Simulation summary

1. orthorhombic MnFeCo4Ni4 intermetallic (space group Pmm2): GGA-PBEsol (remark: doubtful) ν_VRH 0.263, polycrystalline longitudinal sound velocity 6.489 km s⁻¹, shear sound speed (polycrystalline) 3.682 km s⁻¹, Debye temperature from elastic constants 557.9 K
2. BaH5O3Br (space group P4/nmm), N substituting for O (1-fold site), 1 in 12: PBEsol+D3 (remark: doubtful: it includes the strain energy of another functional's geometry) substitutional energy 4.97 eV
3. monoclinic AgAuIn2O4 (silver gold indium oxide) (space group P2/m): HSE cell volume per atom 14.8 A^3/atom
4. monoclinic Ga7P3Sb4 (space group Cm), neutral P on the Ga site (P(Ga)) (site 4 of 7), 42-atom cell, from the pure elements: HSE (remark: doubtful: it includes the strain energy of another functional's geometry) E_form 2.26 eV
5. Ruddlesden-Popper Ba2ZrO4 (space group I4/mmm): revPBE0 calculated widest band gap in the vicinity of the Fermi level 5.392 eV, calculated gap between the highest occupied and lowest unoccupied levels 5.392 eV
6. orthorhombic Ta3B4 (tantalum boride) (space group Immm): MS-B86bl calculated E_gap 0.00 eV
7. orthorhombic Sr2CeAu6Ge6 (strontium cerium gold germanide) (space group Fmmm): SevenNet-l3i5 (machine-learned potential) cell volume per atom 21.8 A^3/atom
8. monoclinic Sb2OSSe (space group C2/m): MACE-MPA-0+D3(BJ) (machine-learned potential) cell volume per atom 22.4 A^3/atom
9. Ga2TeS (space group C2/m), sheet, 2 layers: LDA harmonic average of the effective mass of holes over crystal directions 2.231 m₀
10. VPt14Zn (space group P4/mmm), Au substituting for Pt (site 1 of 5), 1 in 28: r2SCAN+rVV10 electronic DOS in a window of about ±0.4 eV centered on the Fermi energy 0.931 states/eV per atom
11. ZrSe2 (space group R-3m), sheet, 1 layer: r2SCAN+D3(BJ)-ATM EA 5.12 eV [expt.: ZrSe2 (P-3m1): electron affinity 5.02 eV ((001) face, photoemission threshold minus known band gap)]
12. rhombohedral Ni3Fe intermetallic (space group R-3m), (11-20)-oriented surface, 3.7 Å film: HSE (remark: doubtful: the run may have ended in a false, metastable or unconverged electronic or spin state) work function φ 4.01 eV
13. TaAs2 (space group C2/m): r²SCAN a-axis length 9.365 Å, cell length b 3.418 Å, cell parameter along the c axis 7.799 Å, D_calc 10.14 g/cm³, mean NN distance 2.601 Å, angle β between the conventional lattice vectors a and c 119.8 degrees [expt.: a = 9.338, b = 3.385, c = 7.757 Å (monoclinic NbAs2-type, single crystal, 300 K, single-crystal X-ray diffraction, on the paper's own axes), density 10.34 g/cm³ (NbAs2 type, X-ray density, X-ray diffraction)]
14. tetragonal Cu2CdSiS4 (space group I-42m), (100)-oriented surface, 13.5 Å film: r²SCAN E_vac − E_VBM 5.95 eV
15. orthorhombic Sc3SeS2 (space group Immm), (001)-oriented surface, 16.7 Å film: MS-B86bl electronic DOS in a window of about ±0.2 eV centered on the Fermi energy 0.615 states/eV per atom
16. orthorhombic La2PtPd5 intermetallic (space group Pbam), neutral La on the Pd site (La(Pd)) (site 1 of 3), 32-atom cell: HSE electronic DOS in a window of about ±0.4 eV centered on the Fermi energy 0.214 states/eV per atom
17. Cu2Al3 (space group P-3m1), Ta substituting for Al (6-fold site), 1 in 27: OFR2 (remark: doubtful: it includes the strain energy of another functional's geometry) substitutional energy 2.00 eV
18. YScTa2Ir4Sb3P (space group Pm): PET-OMAD-S (machine-learned potential) shear sound speed (polycrystalline) 2.319 km s⁻¹, Debye temperature from elastic constants 284.6 K
19. tetragonal Fe2B (iron boride) (space group I4/mcm), substitutional Li on the Fe site (Li(Fe)), 1 in 16: GGA-PBEsol a-axis length 4.977 Å, cell parameter along the c axis 4.141 Å, average distance from the dopant site to its 15 nearest neighbors 2.450 Å, change in cell volume per atom -0.635 %
20. monoclinic PbSnSTe (space group Cm), (010)-oriented surface, 4.3 Å film: r²SCAN EA 3.34 eV
21. Zn3S2Te (space group P63mc), (10-10) surface, 3.4 Å film: r²SCAN EA 3.46 eV
22. monoclinic LaYFe2CSi2 (space group Cm): HSE heat of formation -0.28 eV/atom
23. tetragonal Ca2MgRh2 intermetallic (space group P4/mbm), (100)-oriented surface, 6.9 Å film: TM (remark: doubtful: it includes the strain energy of another functional's geometry) E_surf 1.32 J/m^2
24. Ca2Ag2AlGa5 (space group Amm2): r²SCAN (remark: doubtful: the k-mesh, or the interpolation on it, may be too coarse) a-axis length 5.854 Å, cell length b 5.855 Å, cell parameter along the c axis 11.70 Å